Calculated properties

Formula, Symmetry, Method, Remark, Result, experimental value
ordered Hf₀.₅Ti₀.₅S₂, No. 7, DFT (PBE), doubtful, "orientationally averaged electronic relative permittivity εr,∞ 15.49; n_avg (long-wavelength limit, mean over directions) 3.936", -
Na₂AgCuI₄, No. 111, DFT (PBE), -, "orientationally averaged electronic relative permittivity εr,∞ 3.816", -
ferroelectric LiTaO3, R3c, DFT (PBE), -, "orientationally averaged electronic relative permittivity εr,∞ 5.076; n_avg (long-wavelength limit, mean over directions) 2.253; optical anisotropy Δn (ne − no) 0.022", "electronic permittivity = 4.5 (single crystal, in the basal plane, 300 K, infrared reflectivity fit), refractive index = 2.18 (at 633 nm, zero field), size of the birefringence = 0.002 (stoichiometric, negative sign)"
CsRbZn₂Br₆, No. 187, DFT (PBEsol), -, "orientationally averaged electronic relative permittivity εr,∞ 3.609; n_avg (long-wavelength limit, mean over directions) 1.900; optical anisotropy Δn (ne − no) 0.063", -
ScInAl2N4, P2/m, DFT (PBEsol), -, "orientationally averaged electronic relative permittivity εr,∞ 7.629", -
SrCaSn2O6, I-42m, DFT (PBE), -, "orientationally averaged electronic relative permittivity εr,∞ 4.452", -
B₃P₂N, No. 36, DFT (PBE), -, "orientationally averaged electronic relative permittivity εr,∞ 8.518; n_avg (long-wavelength limit, mean over directions) 2.918", -
ordered Sn₀.₅Ge₀.₅O₂, No. 119, DFT (PBEsol), doubtful, "orientationally averaged electronic relative permittivity εr,∞ 4.197; n_avg (long-wavelength limit, mean over directions) 2.049", -
NaLiTa₂O₆, No. 146, DFT (PBEsol), -, "orientationally averaged electronic relative permittivity εr,∞ 3.982; n_avg (long-wavelength limit, mean over directions) 1.996; optical anisotropy Δn (ne − no) -0.359", -
ordered SrSe₀.₂₅S₀.₇₅, No. 221, DFT-LDA, -, "orientationally averaged electronic relative permittivity εr,∞ 5.154; n_avg (long-wavelength limit, mean over directions) 2.270; optical anisotropy Δn (ne − no) 0.000", -
Cd₃F₂Br₃Cl, No. 42, DFT (PBEsol), -, "orientationally averaged electronic relative permittivity εr,∞ 3.277", -
ordered Hf₀.₅Ti₀.₅O₂, No. 125, DFT (PBEsol), -, "orientationally averaged electronic relative permittivity εr,∞ 6.073; n_avg (long-wavelength limit, mean over directions) 2.464; optical anisotropy Δn (ne − no) 0.143", "Hf0.5Ti0.5O2 (orthorhombic, Pbcn): refractive index = 2.08 (film, at 550 nm, as deposited, XPS Hf:Ti 0.48:0.52)"
Mg₂CdZnS₂O₂, No. 6, DFT (PBEsol), doubtful, "orientationally averaged electronic relative permittivity εr,∞ 5.004; n_avg (long-wavelength limit, mean over directions) 2.237", -
Na₃SbS₄, No. 217, AM05, -, "orientationally averaged electronic relative permittivity εr,∞ 4.717; n_avg (long-wavelength limit, mean over directions) 2.172; optical anisotropy Δn (ne − no) 0.000", -
Na₆CdBr₈, No. 225, r²SCAN+D3(BJ), -, "orientationally averaged electronic relative permittivity εr,∞ 2.840", -
ordered Zn₀.₇₅Cd₀.₂₅Te, No. 215, DFT (PBEsol), doubtful, "orientationally averaged electronic relative permittivity εr,∞ 9.255; n_avg (long-wavelength limit, mean over directions) 3.042", -
TiGeSi₂O₈, No. 5, r²SCAN+D3(BJ)-ATM, -, "orientationally averaged electronic relative permittivity εr,∞ 2.567; n_avg (long-wavelength limit, mean over directions) 1.602", -
Rb2TeCl6, Fm-3m, DFT-LDA, -, "orientationally averaged electronic relative permittivity εr,∞ 3.851; n_avg (long-wavelength limit, mean over directions) 1.962; optical anisotropy Δn (ne − no) 0.000", "refractive index = 1.867 (K2PtCl6 type, at 589 nm)"
Mg₃Se₂S, No. 36, DFT (PBEsol), -, "orientationally averaged electronic relative permittivity εr,∞ 4.539; n_avg (long-wavelength limit, mean over directions) 2.131", -
Mg₂TiGeO₆, No. 146, DFT-LDA, -, "orientationally averaged electronic relative permittivity εr,∞ 4.267; n_avg (long-wavelength limit, mean over directions) 2.066; optical anisotropy Δn (ne − no) -0.217", -
NaN₃, No. 12, DFT (PBEsol), -, "orientationally averaged electronic relative permittivity εr,∞ 2.373; n_avg (long-wavelength limit, mean over directions) 1.540", "NaN3 (R-3m): electronic permittivity = 2.2, refractive index = 1.52 (along c)"
antifluorite Li₂Se, No. 225, DFT (PBE), -, "orientationally averaged electronic relative permittivity εr,∞ 4.343; n_avg (long-wavelength limit, mean over directions) 2.084; optical anisotropy Δn (ne − no) 0.000", -
Cd3F2Br4, I4/mmm, r2SCAN meta-GGA, -, "orientationally averaged electronic relative permittivity εr,∞ 3.044", -
ScInF₆, No. 148, DFT (PBEsol), -, "orientationally averaged electronic relative permittivity εr,∞ 2.242; n_avg (long-wavelength limit, mean over directions) 1.497; optical anisotropy Δn (ne − no) 0.005", -
Ca₂Be₄As₃P, No. 8, DFT (PBE), doubtful, "orientationally averaged electronic relative permittivity εr,∞ 10.19; n_avg (long-wavelength limit, mean over directions) 3.192", -
rock-salt AlN, -, DFT-LDA, -, "orientationally averaged electronic relative permittivity εr,∞ 5.048; n_avg (long-wavelength limit, mean over directions) 2.247; optical anisotropy Δn (ne − no) 0.000", "AlN (P63mc): electronic permittivity = 4.6, refractive index = 2.15 (at 413.3 nm)"
Ge₂ZrTiO₈, No. 82, DFT (PBEsol), -, "orientationally averaged electronic relative permittivity εr,∞ 5.781; n_avg (long-wavelength limit, mean over directions) 2.404; optical anisotropy Δn (ne − no) -0.094", -
rock-salt AgCl, Fm-3m, r2SCAN meta-GGA, -, "orientationally averaged electronic relative permittivity εr,∞ 4.526; n_avg (long-wavelength limit, mean over directions) 2.127; optical anisotropy Δn (ne − no) 0.000", "electronic permittivity = 4 (table mostly at 300 K), refractive index = 2.0965 (at 500 nm, 297.05 K)"
ordered Hf₀.₅Zr₀.₅Cl₄, No. 3, PBE+D3(BJ), -, "orientationally averaged electronic relative permittivity εr,∞ 3.307; n_avg (long-wavelength limit, mean over directions) 1.819", -
BaCaF2Cl2, Imma, DFT (PBE), -, "orientationally averaged electronic relative permittivity εr,∞ 2.925; n_avg (long-wavelength limit, mean over directions) 1.710", -
MgSiO₃ ilmenite, -, DFT-LDA, -, "orientationally averaged electronic relative permittivity εr,∞ 3.125; n_avg (long-wavelength limit, mean over directions) 1.768; optical anisotropy Δn (ne − no) -0.035", "MgSiO3 (enstatite (orthorhombic), Pbca): size of the birefringence = 0.009; MgSiO3 (Pbca): electronic permittivity = 2.66 (along c, 60 K, polarised infrared reflectance); MgSiO3 (clinoenstatite, P21/c): refractive index = 1.66 (at 589 nm)"
ordered Sc₀.₅In₀.₅N, No. 156, DFT (PBE), -, "orientationally averaged electronic relative permittivity εr,∞ 6.821", -